luzonite (Cu3AsS4) was studied in HSE06 with spin-orbit coupling, where its calculated VBM–CBM gap equals 0.70 eV. Measurements on Cu3AsS4 (I-42m) find a band gap of 1.2 eV.

Within r2SCAN, Au4ScSr3 in Im-3m, #229 is found to have a calculated VBM–CBM gap of 0.00 eV.

AlCdSbS in Pca21, #29 was studied in DD-r²SCANH with spin-orbit coupling, where its calculated VBM–CBM gap equals 2.10 eV.

Ga2Cd2Se5 in P21, #4 was studied in GW (G0W0 from HSE06), where its calculated VBM–CBM gap equals 2.70 eV.

Within GW (G0W0 from HSE06), Sc2Sr2O5 in Ima2, #46 is found to have a calculated VBM–CBM gap of 5.73 eV.

ErPSe4 in P-1, #2 was studied in r2SCAN (remark: 4f levels left out), where its calculated VBM–CBM gap equals 1.60 eV.

Rb2Te2 in P-62m, #189 was studied in HSE06, where its calculated VBM–CBM gap equals 1.20 eV.

Al2Pd in Fm-3m, #225 was studied in r2SCAN, where its calculated VBM–CBM gap equals 0.00 eV.

V3GaO9 in Cc, #9 was studied in r²SCAN+U+rVV10, where its calculated VBM–CBM gap equals 2.90 eV.

Within r2SCAN, Zr2Ir3Si5 in Ibam is found to have a calculated VBM–CBM gap of 0.00 eV.

Within HSE06, InAsSe in Pbam is found to have a calculated VBM–CBM gap of 1.41 eV.

ZnMgTe2 in P-4m2, #115 was studied in HSE06, where its calculated VBM–CBM gap equals 2.55 eV.

Pt5BaGe2 in Immm, #71 was studied in r2SCAN, where its calculated VBM–CBM gap equals 0.00 eV.

CoFeLa in Imma, #74 was studied in r2SCAN, where its calculated VBM–CBM gap equals 0.00 eV.

Pb8Te in I4/mmm, #139 was studied in HSE06, where its calculated VBM–CBM gap equals 0.00 eV.

V3TiO9 in C2/m, #12 was studied in HSE06, where its calculated VBM–CBM gap equals 1.38 eV.

RuSr3O6 in P21/c, #14 was studied in HSE06, where its calculated VBM–CBM gap equals 1.11 eV.

Within r2SCAN, Th3SiBi2 in Fddd is found to have a calculated VBM–CBM gap of 0.00 eV.

Within r2SCAN, Co6Al5Si in Cmmm is found to have a calculated VBM–CBM gap of 0.00 eV.

AlFeF5 in Immm, #71 was studied in r²SCAN+U, where its calculated VBM–CBM gap equals 3.83 eV.

Within r2SCAN, Sc2Rh3Au3 in Pmmm is found to have a calculated VBM–CBM gap of 0.00 eV.

Within r2SCAN, Co2Fe3 in R-3m, #166 is found to have a calculated VBM–CBM gap of 0.00 eV.

Within GW (G0W0 from HSE06), Ca2Ta2O7 (calcium pyrotantalate) in Cmcm, #63 is found to have a calculated VBM–CBM gap of 5.36 eV.

Within HSE06+D3, InGaTeS2 in Cmc21 is found to have a calculated VBM–CBM gap of 1.91 eV.